crystal	space group	system	expt.	method	remark	result
PbGeSSe	Pmn2_1	(110) surface plane, film thickness 7.6 Å	-	DFT-PBE	-	surface energy σ 0.27 J/m^2
PbSnSSe	R3m	Al substituting for Sn, 1 in 7	-	DFT-PBEsol	-	substitution energy -0.10 eV
NbWTe4	P-6m2	neutral lithium interstitial defect, 24 atoms/cell	-	DFT-PBEsol	doubtful	near-Fermi-level density of states (DOS, window half-width ≈ 0.4 eV) 0.340 states/eV per atom
rutile SnO2	-	(100) surface plane, film thickness 9.5 Å	SnO2 (rutile, P42/mnm): ionisation energy 8.5 eV	DFT (LDA)	-	ionization energy 8.37 eV
12R-PbI2	R-3m	sheet, 3 layers	-	PBE+D3(BJ)	-	ionization energy 6.15 eV
Ba3SrZr2O8	Amm2	-	-	SevenNet-0 (machine-learned potential)	-	heat of formation -3.08 eV/atom
ordered InBr0.5I0.5	Amm2	-	-	DFT-PBEsol	-	mean atomic volume 32.3 Å³ per atom
B19GeAl4Sb24	P3m1	-	-	DFT-PBEsol	-	length of lattice vector a 7.570 Å; c-axis lattice parameter 19.12 Å
α-Fe	-	(111) surface plane, film thickness 7.2 Å	-	PBE+rVV10L	-	near-Fermi-level density of states (DOS, window half-width ≈ 0.2 eV) 1.220 states/eV per atom; spin polarization near the Fermi level 6.16 %; max. atomic spin moment m_s 2.778 μB
TiMo2Si6	C222	neutral titanium monovacancy, 36 atoms/cell	-	optB88-vdW	-	near-Fermi-level density of states (DOS, window half-width ≈ 0.4 eV) 0.298 states/eV per atom
Ta2Se3S2	C2/m	-	-	PBE+D3(BJ)	-	mean separation ⟨d⟩ between sulfur and its 2 closest neighbors 2.367 Å; mean separation ⟨d⟩ between selenium and its 2 closest neighbors 2.595 Å
NiO	-	(001) thin film, thickness ≈ 8 Å	-	WC	not the ground state	magnetization M 0.49 μB/atom
baddeleyite TiO2	-	(001) surface plane, film thickness 7.5 Å	TiO2 (P42/mnm): ionisation energy 7.57 eV (single crystal, (001) face, UPS work function plus XPS valence-band edge)	DFT-PBE	-	ionization energy 7.63 eV
InGaSSe	P6_3mc	ultrathin sheet, 2 layers thick	-	rVV10	-	calculated electronic band gap 1.07 eV
HfSeTe	-	chlorine-for-tellurium substitution in a sheet, on 1 of 12 sublattice sites	-	DFT-PBEsol	doubtful	WF 4.75 eV
Mg2CdHgTe4	Pm	neutral magnesium monovacancy (site 2 of 2), 32 atoms/cell	-	DFT (LDA)	doubtful: the moment doesn't fit the electron count, so bands are partly filled on this k-mesh	calculated widest gap in the density of states around E_F 0.809 eV; calculated electronic gap between occupied and empty levels 0.000 eV